Simulation summary

[DFT-PBEsol] RuCrZrMo (P4mm): cell volume per atom = 15.1 Å^3/atom
[AM05] Nb2Ta2CN (P3m1), -2% (11-20) biaxial strain: cell volume per atom = 13.1 Å^3/atom
[PET-OMAD-S (machine-learned potential)] GaAuAgMgCa (C2221): cell volume per atom = 20.9 Å^3/atom
[r2SCAN+rVV10] NaMgSb (P4/nmm): cell volume per atom = 27.0 Å^3/atom; vs experimental value: volume 27.57 Å³/atom (diffraction)
[r2SCAN+SOC] CuLa2CaSr (P4/mmm): cell volume per atom = 39.0 Å^3/atom
[DFT-PBEsol] Al2NP (P3m1), -0.5% (0001) biaxial strain: cell volume per atom = 14.9 Å^3/atom
[SOGGA] stannite Cu2CdSnSe4 (I-42m): cell volume per atom = 23.8 Å^3/atom; vs experimental value: volume 24.26 Å³/atom (diffraction)
[DFT-r2SCAN] BaGeS2 (Pm): cell volume per atom = 26.5 Å^3/atom
[DFT-r2SCAN] AlGaAu2O4 (Pmma): cell volume per atom = 11.6 Å^3/atom
[SCAN+rVV10] Ru6Hf2B (Fm-3m): cell volume per atom = 13.9 Å^3/atom
[DFT-PBEsol] Ag3Na2F4Br (Cm): cell volume per atom = 16.1 Å^3/atom
[DFT-r2SCAN] ordered Al0.75Ga0.25N (P-4m2): cell volume per atom = 10.7 Å^3/atom